Calculated properties

With DFT-LDA, we obtain for VTiCN in P4/mmm, #123 a volume per atom of 9 Å^3/atom. Calculations on magnesium monoxide in Fm-3m, #225 with PBE+SOC yield a volume per atom of 10 Å^3/atom. As measured, it has a volume of 9.35 Å³/atom (300 K, diffraction). With MACE-MPA-0 (machine-learned potential), we obtain for Pd₃Ru₂PtSi₃ in Amm2, #38 (-1% biaxial strain in the (001) plane) a volume per atom of 14 Å^3/atom. Calculations on GaVS₄ in Cmmm, #65 with DFT (PBEsol) yield a volume per atom of 18 Å^3/atom. Calculations on BaFe₂HfO₆ in P4/mmm, #123 with DFT (PBE) yield a volume per atom of 11 Å^3/atom. With r2SCAN meta-GGA, we obtain for YZn₂ in P6₃/mmc, #194 a volume per atom of 19 Å^3/atom. Calculations on lithium tetrathiophosphate in I-42m, #121 (at 2.5 GPa) with r2SCAN meta-GGA yield a volume per atom of 18 Å^3/atom. With r2SCAN meta-GGA, we obtain for Sr₂Pd₂Zn in C2/c, #15 a volume per atom of 24 Å^3/atom. With PW91, we obtain for potassium chlorostannate in Fm-3m, #225 (-1.2% uniaxial strain along [110]) a volume per atom of 30 Å^3/atom. When unstrained K2SnCl6 (Fm-3m) is measured, the volume is 27.64 Å³/atom (diffraction). With r2SCAN meta-GGA, we obtain for Cd3Ga8 in Immm a volume per atom of 20 Å^3/atom. Calculations on SnZn₂O₃ in Immm, #71 with DFT (PBEsol) yield a volume per atom of 12 Å^3/atom. With optB88-vdW, we obtain for ordered GaSe₀.₇₅S₀.₂₅ in P3m1, #156 a volume per atom of 25 Å^3/atom. With SevenNet-l3i5 (machine-learned potential), we obtain for Ba₂CuSe₃ in P-6, #174 a volume per atom of 40 Å^3/atom. Calculations on TaWAl₆ in P4/mmm, #123 with DFT (PBEsol) yield a volume per atom of 15 Å^3/atom. With PBEsol+D3(BJ), we obtain for ordered CsCl₀.₅Br₀.₅ in P4/mmm, #123 (-1.5% biaxial strain in the (001) plane) a volume per atom of 33 Å^3/atom. With r2SCAN meta-GGA, we obtain for LiPdCd2 in Fm-3m (at 5 GPa) a volume per atom of 16 Å^3/atom. Calculations on ZrTiCo₂Bi₂ in P-4m2, #115 with DFT (PBEsol) yield a volume per atom of 18 Å^3/atom. Calculations on B₄N₃P in P-6m2, #187 with PET-OMat-S+D3(BJ) (machine-learned potential) yield a volume per atom of 11 Å^3/atom. Calculations on ordered Ge₀.₇₅Si₀.₂₅ in R3m, #160 with r2SCAN meta-GGA yield a volume per atom of 22 Å^3/atom. Calculations on Y2ScInN4 in R3m (+1% biaxial strain in the (11-20) plane) with DFT (PBE) yield a volume per atom of 14 Å^3/atom. Calculations on TaSbO₅ in P2/m, #10 with MS2 yield a volume per atom of 12 Å^3/atom. With DFT (PBEsol), we obtain for K₅AgS₃ in P-62m, #189 (-1.5% biaxial strain in the (0001) plane) a volume per atom of 31 Å^3/atom. Calculations on La₅Re₃CoO₁₆ in P-1, #2 with PBE+U yield a volume per atom of 13 Å^3/atom. Experimentally, it has a volume of 12.95 Å³/atom (diffraction). Calculations on BaAg₄PSb in R3m, #160 with PET-MAD-S 1.6 (machine-learned potential) yield a volume per atom of 23 Å^3/atom. With DFT (PBE), we obtain for SmY₂O₄Cl in P4/mmm, #123 a volume per atom of 18 Å^3/atom. Calculations on Co2GeSi in P21 (-1% uniaxial strain along [010]) with DFT (PBE) yield a volume per atom of 12 Å^3/atom. Calculations on Sc5AlN6 in P-6m2 with r2SCAN+rVV10 yield a volume per atom of 13 Å^3/atom. Calculations on MgPbB₄C₄ in P2/m, #10 with SevenNet-0 (machine-learned potential) yield a volume per atom of 12 Å^3/atom. With PET-MAD-S 1.6 (machine-learned potential), we obtain for ordered PbS₀.₅Se₀.₅ in P2/m, #10 (-1% biaxial strain in the (010) plane) a volume per atom of 28 Å^3/atom. Calculations on ordered Sn₀.₅Ge₀.₅O₂ in Cmmm, #65 (at 5 GPa) with DFT (PBEsol) yield a volume per atom of 11 Å^3/atom. With r2SCAN+rVV10, we obtain for ordered Sn₀.₅Ge₀.₅ in Fm-3m, #225 a volume per atom of 23 Å^3/atom. With PBE+D3(BJ), we obtain for epsilon-gallium monotelluride in P-6m2, #187 a volume per atom of 30 Å^3/atom. As measured, GaTe (C2/m) has a volume of 29.94 Å³/atom (diffraction).